First-principles data

HSE06 predicts that mullite-type Bi2Fe4O9 (remark: not the ground state) has a theoretical widest gap near the Fermi level of 2.807 eV, a theoretical gap between filled and empty levels of 2.807 eV and a largest spin moment on one atom of 4.256 μB. Experiment gives it an optical gap of 2.13 eV (mullite-type, powder, direct transition, calcined above 873 K, diffuse reflectance) and an ordered moment of 3.52 μB (single crystal, for Fe, 15 K, single-crystal neutron diffraction). r2SCAN+D3(BJ) gives BiSbP2Te6 (Cm) a density of 6.227 g/cm³, a mean distance to the nearest neighbour of 2.747 Å, a lattice constant a of 14.58 Å, a lattice constant b of 4.105 Å, a lattice constant c of 10.42 Å and a β of the conventional cell of 97.83 °. mBEEF predicts that Hf5Te4 (I4/m) has a density of states within about 0.4 eV of the Fermi level of 0.562 states/eV per atom. HSE06 gives a two-dimensional crystal of NbFeS5 (P2_1/m) (1-layer slab) a theoretical band gap of 0.00 eV. PET-OMat-S (machine-learned potential) gives Sc2ZrNiAu2Al3 (Amm2) an energy of formation of -0.72 eV per atom. PBEsol gives a neutral Ti vacancy (next to 2 Ge, 3 Si and 10 Ti) in Ti10Ge3Si3 (Amm2) (32-atom cell) a density of states within about 0.4 eV of the Fermi level of 0.719 states/eV per atom. PBEsol predicts that the (110) surface plane of Y4AgZn (P4/mmm) (film thickness 7.5 Å) has a work function of 3.13 eV. r2SCAN gives a neutral Ge-site vacancy (VGe) (site 2 of 3) in Sn3Ge3Si8 (R3m) (periodic cell with 42 atoms) a largest shift of a host atom of 2.352 Å.